Simulation summary

LDA run on Ba₂WO₅ (space group #62), uniaxial strain ∥ [001]: +3% finished: calculated smallest direct gap = 2.803 eV; vs experiment: unstrained Ba2WO5 (Pnma): band gap 3.9 eV (powder, UV-vis diffuse reflectance)
HSE06 run on RuGa₂ (space group #70), biaxial ε∥ = +2%, (100) plane finished: calculated smallest direct gap = 1.482 eV, energy relative to the unstrained cell = 12.83 meV/atom, mean in-plane stress, positive in tension = 7.094 GPa
mBJ run on Ag₂GeTe₂S (space group #36), 2 GPa finished: calculated smallest direct gap = 0.790 eV
B1WC run on ordered Sc₀.₅In₀.₂₅Ga₀.₂₅N (space group #160) finished: calculated smallest direct gap = 2.570 eV